Calculated properties

With PBEsol, we obtain for scheelite-type PbWO$_4$ a volume of 14.8 Å³ per atom. As measured, it has a volume of 14.99 Å³/atom (290 K, diffraction). With PBE+D3, we obtain for rock-salt CsH (Fm-3m) a volume of 32.1 Å³ per atom. Experimentally, it has a volume of 32.40 Å³/atom (diffraction). With PET-OMat-S+D3(BJ) (machine-learned potential), we obtain for ordered GaTe$_{0.5}$Se$_{0.25}$S$_{0.25}$ (No. 156) a volume of 26.4 Å³ per atom. With PET-OMat-S (machine-learned potential), we obtain for Pd4Se7S (R3) a volume of 20.3 Å³ per atom.